Within LDA, CoNi₃Si₈ [C2/m] (+2% strain along the [010] axis, no transverse cell relaxation) is found to have a mean nearest-neighbour (NN) spacing of 2.300 Å, a shortest Si nearest-neighbour distance of 2.284 Å and a first-shell Si bond distance (max.) of 2.696 Å. Within HSEsol, ordered In₀.₆Al₀.₄N [Imm2] is found to have a theoretical E_gap of 1.79 eV. In experiments on In0.6Al0.4N (alloy, P63mc), the optical gap is 2.3 eV (film, 298 K, apparent gap, high residual carrier concentration, optical transmittance). Within GGA-PBEsol, Ga3AlAs4 [Amm2] (at 1.5 GPa) is found to have a conduction-band effective mass of 0.05 mₑ. A 2D sheet of phosphorus (biaxial in-plane strain ε = +1.6%) was studied in MS2, where its conduction band minimum below the vacuum level equals 3.80 eV. Within GGA-PBE, beta-Si3N4 [P63/m] is found to have a theoretical smallest direct gap of 4.282 eV. Experimentally, Si3N4 (Fd-3m) has a band gap of 4.85 eV (powder, soft X-ray emission and absorption). GeIrNb [Pnma] ((001) plane strained biaxially by +1.5%, remaining dimensions unchanged) was studied in MACE-MPA-0 (machine-learned potential), where its strain energy Es equals 10.03 meV per atom and its mean in-plane stress (negative in compression) equals 6.471 GPa. Within GGA-PBE, InN₇Sc₄Y₂ [R3m] (+1% (112̄0) biaxial strain) (remark: doubtful) is found to have a conduction-band effective mass of 0.31 mₑ. Within MACE-MPA-0 (machine-learned potential), a 2D sheet of tungsten disulfide (+1% uniaxial strain along the shortest lattice vector) is found to have a wavenumber of the lowest-lying optical phonon at the Brillouin zone centre (negative if imaginary) of 260.1 cm^-1. Within WC, LuN₃Sc₂ [Immm] (+1.6% [001] uniaxial strain) is found to have a strain energy Es of 3.561 meV per atom and an applied uniaxial stress (σ > 0 for tension) of 5.887 GPa. Within GGA-PBE, CaFeO₆SrTi [F4̄3m] is found to have an average DOS within approximately ±0.2 eV of the Fermi level of 0.321 states/eV per atom, a spin polarisation near the Fermi level of -99.42 % and a largest single-site spin moment (m_max) of 1.642 μ_B. Bi₂MgO₅ [Cmcm] was studied in MACE-MPA-0 (machine-learned potential), where its atomic volume equals 16.2 Å³/atom. AlBiO₆Sc₂ [R3] (R3 ordering, 38% unlike pairs) was studied in GGA-PBEsol, where its atomic volume equals 11.7 Å³/atom. Within PBE+D3(BJ), MoS₃SeW [Cm] (-2% (100) biaxial strain) is found to have a first-shell W bond distance (max.) of 2.518 Å and a strain perpendicular to the (100) plane of 0.702 %. Within r²SCAN, O₄RuV [Cmmm] (under 5 GPa pressure) is found to have an average DOS within approximately ±0.2 eV of the Fermi level of 0.581 states/eV per atom. MnFePd3Ni3 [P4mm] was studied in MACE-MPA-0 (machine-learned potential), where its atomic volume equals 13.3 Å³/atom. Within GGA-PBE, C₂GaNb [P6₃mc] is found to have an E_f of 0.31 eV/atom. Cu₆InSn [P4/mmm] was studied in GGA-PBE, where its average DOS within approximately ±0.2 eV of the Fermi level equals 0.304 states/eV per atom. Within PET-MAD-S 1.6 (machine-learned potential), HfRu₄Si₄Sr [C2/m] (+0.8% (010) biaxial strain) is found to have an atomic volume of 16.4 Å³/atom. Within r²SCAN, CGe₄Si₄Sn [Cm] is found to have an average DOS within approximately ±0.2 eV of the Fermi level of 0.071 states/eV per atom. Within SevenNet-l3i5 (machine-learned potential), Fe₄GeHgMn₂ [R3̄m] (remark: not the ground state; doubtful: it relaxed to a cell whose proportions differ from the given one's by over 8%) is found to have a Voigt–Reuss–Hill shear modulus of 34.96 GPa, a Hill-averaged Young's modulus of 97.78 GPa, a single-crystal elastic constant C11 of 324.4 GPa, a single-crystal elastic constant C12 of 232.3 GPa, a single-crystal elastic constant C13 of 146.2 GPa and a single-crystal elastic constant C33 of 123.2 GPa. Within r²SCAN, Mn6IrNiN2 [P4/mmm] is found to have an average DOS within approximately ±0.2 eV of the Fermi level of 1.184 states/eV per atom. BrCa₂Cl₅K₂ [Cmmm] was studied in rev-vdW-DF2, where its conduction-band effective mass equals 0.44 mₑ. Within GGA-PBE, IrO₅W [Amm2] is found to have an average DOS within approximately ±0.2 eV of the Fermi level of 0.257 states/eV per atom. sulvanite-type copper tantalum telluride was studied in HSE, where its theoretical smallest direct gap equals 2.314 eV.